PdZnAs (F-43m) by LDA -> density of states N(E) averaged over approximately E<sub>F</sub> ± 0.4 eV 0.336 states/eV per atom
MnGa4 (Im-3m), +1% biaxial strain in the (111) plane by r2SCAN -> density of states N(E) averaged over approximately E<sub>F</sub> ± 0.4 eV 0.248 states/eV per atom, highest Γ-point phonon frequency of the simulation cell 341.6 cm⁻¹, largest atomic spin magnetic moment 2.048 μ_B, elastic strain energy 2.208 meV/atom, average of the two in-plane principal stresses (tension taken as positive) 1.994 GPa; vs experiment: unstrained MnGa4 (cubic PtHg4 type, Im-3m): ordered moment 0.8 μB (for Mn, 1.5 K, neutron powder diffraction)
La<sub>6</sub>Al<sub>2</sub>CO (Fm-3m) by HSEsol -> density of states N(E) averaged over approximately E<sub>F</sub> ± 0.4 eV 0.401 states/eV per atom
Ti<sub>6</sub>AlSiC<sub>4</sub> (P-6m2) by HSE06 -> density of states N(E) averaged over approximately E<sub>F</sub> ± 0.4 eV 0.242 states/eV per atom